Al4RhBaSi2 in P4/mmm, No. 123
functional: DFT (r2SCAN)
basal-plane ρe-ph at 300 K: 27.25 μΩ cm
phonon-limited resistivity along the c axis at 300 K: 36.82 μΩ cm
electron-phonon mass enhancement parameter λ: 0.329
electron mean free path λ (300 K): 10.12 nm

Ti3C2Ge MAX phase, +1.6% biaxial strain in the (0001) plane, other dimensions held
functional: DFT-PBEsol
basal-plane ρe-ph at 300 K: 15.16 μΩ cm
phonon-limited resistivity along the c axis at 300 K: 21.06 μΩ cm
electron-phonon mass enhancement parameter λ: 0.248
electron mean free path λ (300 K): 10.18 nm
experimental value: unstrained Ti3C2Ge (P63/mmc): resistivity = 26 μΩ cm (295 K)

ZrAl2Ge in I4/mmm
functional: DFT (r2SCAN)
basal-plane ρe-ph at 300 K: 32.80 μΩ cm
phonon-limited resistivity along the c axis at 300 K: 19.91 μΩ cm
electron-phonon mass enhancement parameter λ: 0.510
electron mean free path λ (300 K): 5.782 nm

Zn3Rh2Ni in P4/mmm, No. 123
functional: DFT (r2SCAN)
basal-plane ρe-ph at 300 K: 5.155 μΩ cm
phonon-limited resistivity along the c axis at 300 K: 7.320 μΩ cm
electron-phonon mass enhancement parameter λ: 0.138
electron mean free path λ (300 K): 19.70 nm

TaTi3C2N2 in P-6m2
functional: DFT (r2SCAN)
basal-plane ρe-ph at 300 K: 50.30 μΩ cm
phonon-limited resistivity along the c axis at 300 K: 30.82 μΩ cm
electron-phonon mass enhancement parameter λ: 0.747
electron mean free path λ (300 K): 3.735 nm

LiCo6P4 in P-6m2
functional: DFT-PBEsol
basal-plane ρe-ph at 300 K: 47.32 μΩ cm
phonon-limited resistivity along the c axis at 300 K: 55.17 μΩ cm
electron-phonon mass enhancement parameter λ: 0.297
electron mean free path λ (300 K): 3.886 nm

ordered Pd2Ge0.5Si0.5 in P4mm, No. 99, on the lattice of Ni4GeSi
functional: DFT (r2SCAN)
basal-plane ρe-ph at 300 K: 10.96 μΩ cm
phonon-limited resistivity along the c axis at 300 K: 13.74 μΩ cm
electron-phonon mass enhancement parameter λ: 0.166
electron mean free path λ (300 K): 27.52 nm

ZnMgBa in P4/nmm, No. 129
functional: DFT (r2SCAN)
basal-plane ρe-ph at 300 K: 20.39 μΩ cm
electron-phonon mass enhancement parameter λ: 0.422
electron mean free path λ (300 K): 6.019 nm

SrLaCu2P2 in P-3m1
functional: DFT (r2SCAN)
basal-plane ρe-ph at 300 K: 43.68 μΩ cm
phonon-limited resistivity along the c axis at 300 K: 929.6 μΩ cm
electron-phonon mass enhancement parameter λ: 0.368
electron mean free path λ (300 K): 4.957 nm

TaCo4Al5 in P4/mmm
functional: DFT (r2SCAN)
basal-plane ρe-ph at 300 K: 10.56 μΩ cm
phonon-limited resistivity along the c axis at 300 K: 12.11 μΩ cm
electron-phonon mass enhancement parameter λ: 0.116
electron mean free path λ (300 K): 25.76 nm

Rh2YCa in P4/mmm, No. 123
functional: DFT (r2SCAN)
basal-plane ρe-ph at 300 K: 3.908 μΩ cm
phonon-limited resistivity along the c axis at 300 K: 3.888 μΩ cm
electron-phonon mass enhancement parameter λ: 0.115
electron mean free path λ (300 K): 34.19 nm

GaTiMg2 in P4/mmm, No. 123
functional: DFT (r2SCAN)
basal-plane ρe-ph at 300 K: 17.96 μΩ cm
phonon-limited resistivity along the c axis at 300 K: 22.10 μΩ cm
electron-phonon mass enhancement parameter λ: 0.191
electron mean free path λ (300 K): 9.174 nm

InNi2Mg in P4/mmm, No. 123
functional: DFT (r2SCAN)
basal-plane ρe-ph at 300 K: 8.298 μΩ cm
phonon-limited resistivity along the c axis at 300 K: 6.780 μΩ cm
electron-phonon mass enhancement parameter λ: 0.245
electron mean free path λ (300 K): 13.46 nm

Ba2Zn2SiAl in P-6m2, on the lattice of Ba2Zn2SiSn
functional: DFT-PBEsol
basal-plane ρe-ph at 300 K: 42.29 μΩ cm
phonon-limited resistivity along the c axis at 300 K: 400.1 μΩ cm
electron-phonon mass enhancement parameter λ: 0.433
electron mean free path λ (300 K): 4.463 nm

CaLaRh2 in P4/mmm
functional: DFT (r2SCAN)
basal-plane ρe-ph at 300 K: 15.88 μΩ cm
phonon-limited resistivity along the c axis at 300 K: 12.98 μΩ cm
electron-phonon mass enhancement parameter λ: 0.314
electron mean free path λ (300 K): 9.587 nm

MoPt5 in P-62m
functional: DFT (r2SCAN)
basal-plane ρe-ph at 300 K: 43.77 μΩ cm
phonon-limited resistivity along the c axis at 300 K: 93.22 μΩ cm
electron-phonon mass enhancement parameter λ: 0.654
electron mean free path λ (300 K): 2.029 nm